| compound | symmetry | case | functional | result | experiment |
|---|---|---|---|---|---|
| indium oxide | P3_121, #152 | - | PBE0@PBE | calculated smallest direct gap 2.150 eV | In2O3 (cubic bixbyite, Ia-3): band gap = 2.7 eV (single crystal, photoemission) |
| orthorhombic dicalcium silicide | - | uniaxially strained by -3% along [010], zero transverse strain | DFT (PBEsol) | mean distance to the nearest neighbour 2.982 Å; shortest distance from Ca to its first shell of neighbours 2.919 Å; longest distance from Ca to its first shell of neighbours 3.160 Å | - |